- Fe$_4$MgNiO$_8$ (R3m, #160), at 6 GPa: PBE relative volume change -3.527 %
- Ag$_2$H$_6$Li (P321, #150), +3% biaxial strain in the (10-10) plane: WC density of states within about 0.2 eV of the Fermi energy 0.114 states/eV per atom
- Mo3SnTe8, sheet: PET-MAD-S 1.6 (machine-learned potential) (remark: doubtful: it includes the strain energy of another functional's geometry) formation energy from the elements -0.11 eV per atom
- ordered NaTa$_{0.5}$Nb$_{0.5}$O$_3$ (P4/mmm, #123): PBEsol cell parameter a 3.946 Å, cell parameter along the c axis 7.892 Å, mass density 5.620 g/cm^3, average nearest-neighbor distance ⟨d$_{NN}$⟩ 2.132 Å, shortest Nb–neighbor distance in the first coordination shell 1.969 Å, longest center-to-vertex distance in the Nb coordination polyhedron 1.973 Å
- Rb2BrI (P4/mmm): HSE06@PBE calculated E$_g$^dir 4.307 eV
- AlCd$_4$Sr$_5$ (P4/mmm, #123): PBEsol density of states within about 0.2 eV of the Fermi energy 0.670 states/eV per atom, Voigt–Reuss–Hill shear modulus 16.41 GPa, E$_{VRH}$ 42.59 GPa, C$_{11}$ 44.88 GPa, C$_{12}$ 33.38 GPa, C$_{13}$ 28.19 GPa
- ZnCdTe2 (P-4m2): PBE (remark: without LO-TO splitting) highest optical phonon frequency at Γ 159 1/cm
- zinc-blende AsGa, -2% biaxial strain in the (110) plane: PBEsol lowest zone-center optical phonon frequency (negative if imaginary) 268.3 1/cm
- WSi2 (Fm-3m): r2SCAN V/N 16.7 Å³ per atom [lab value: WSi2 (I4/mmm): volume = 13.48 Å³/atom (diffraction)]
- Al$_4$O$_5$ (Cmcm, #63), at 7.5 GPa: HSE06@PBE calculated band-gap energy 1.61 eV
- Bi$_2$PbTe$_4$ (I$\bar{4}$m2, #119): PBE lowest zone-center optical phonon frequency (negative if imaginary) -66.83 1/cm
- S$_6$Sn$_2$Zr, two-dimensional (2D) nanosheet, on the lattice of TiSn2S6: LDA ionisation energy 6.53 eV
- Co$_3$MoRu$_3$Ti (P4mm, #99): r2SCAN formation energy from the elements -0.03 eV per atom
- AlB$_2$N$_3$ (Cm, #8), -1.2% biaxial strain in the (001) plane: rev-vdW-DF2 direction-averaged hole mass m$_h$ (harmonic mean) 1.093 m₀, energy difference ΔE with respect to the unstrained lattice 4.899 meV/atom, avg. in-plane stress (+ = tension) -7.013 GPa
- SeTeV (P$\bar{3}$m1, #164), P-3m1 order with 10% unlike pairs: LDA density of states within about 0.4 eV of the Fermi energy 0.743 states/eV per atom, near-E$_F$ spin polarization -10.78 %, largest on-site spin moment 0.540 μ_B
- HfScSi (P6$_3$/mmc, #194): MACE-MPA-0 (machine-learned potential) Voigt–Reuss–Hill shear modulus 52.62 GPa, E$_{VRH}$ 136.0 GPa, C$_{11}$ 157.6 GPa, C$_{12}$ 95.89 GPa, C$_{13}$ 58.11 GPa, C$_{33}$ 245.5 GPa
- Cr$_2$FeNRu (P4/mmm, #123): SevenNet-l3i5 (machine-learned potential) compression modulus 157 GPa
- WC-type NNb, -1% uniaxial strain along [0001]: WC V/N 10.7 Å³ per atom [lab value: unstrained NNb (P-6m2): volume = 10.44 Å³/atom (diffraction)]
- BiO$_{10}$Sb$_2$Ta (Amm2, #38): PBE m$_e$* 0.49 m₀
- Sn3Ge3N8 (Pm), -2% biaxial strain in the (001) plane: PBEsol energy difference ΔE with respect to the unstrained lattice 7.623 meV/atom, avg. in-plane stress (+ = tension) -4.314 GPa
- Fe4Ni (Fmmm), +2% biaxial strain in the (001) plane: PBEsol cell parameter a 2.887 Å, b-axis lattice constant 3.988 Å, cell parameter along the c axis 19.27 Å, mass density 8.446 g/cm^3, average nearest-neighbor distance ⟨d$_{NN}$⟩ 2.404 Å, shortest Fe–neighbor distance in the first coordination shell 2.400 Å
- rhombohedral Sb (R-3m): PET-OMat-S (machine-learned potential) V/N 32.0 Å³ per atom [lab value: volume = 29.96 Å³/atom (4 K, diffraction)]
- hcp Pd: PET-OMAD-S (machine-learned potential) lowest zone-center optical phonon frequency (negative if imaginary) 76.88 1/cm
- orthorhombic-I HfO2 (Pbca), +1.6% biaxial strain in the (100) plane: SevenNet-0 (machine-learned potential) V/N 11.9 Å³ per atom [lab value: unstrained HfO2 (Pbca): volume = 11.04 Å³/atom (diffraction)]
- beta-O$_2$Pt (Pnnm, #58), -2.4% biaxial strain in the (001) plane: r2SCAN lowest zone-center optical phonon frequency (negative if imaginary) 181.8 1/cm
- PbMgS2 (I4/mcm): r2SCAN+rVV10 V/N 21.6 Å³ per atom
- ordered W$_{0.5}$Mo$_{0.5}$N (P6$_3$/mmc, #194): PBE V/N 10.2 Å³ per atom
- HfSSe (P3m1, #156), -1% biaxial strain in the (0001) plane: PBE calculated band-gap energy 0.39 eV
- CuO (P42/mmc): AM05 density of states within about 0.2 eV of the Fermi energy 0.539 states/eV per atom, average band velocity magnitude at E$_F$ 3.047 10⁵ m/s
- TiMoMn2 (Fm-3m): revPBE formation energy from the elements -0.20 eV per atom
- thortveitite (O$_7$Sc$_2$Si$_2$) (C2/m, #12), -1% biaxial strain in the (001) plane: PBE cell parameter a 6.495 Å, b-axis lattice constant 8.501 Å, cell parameter along the c axis 4.777 Å, mass density 3.329 g/cm^3, average nearest-neighbor distance ⟨d$_{NN}$⟩ 1.720 Å, shortest Sc–neighbor distance in the first coordination shell 2.088 Å [lab value: O7Sc2Si2 (C2/m): a = 6.505, b = 8.501, c = 4.68 Å (295 K, powder X-ray diffraction, on the paper's own axes); unstrained O7Sc2Si2 (C2/m): density = 3.39 g/cm³]
- CoNiSi$_4$ (C2/m, #12), +3% uniaxial strain along [001]: revPBE density of states within about 0.4 eV of the Fermi energy 0.202 states/eV per atom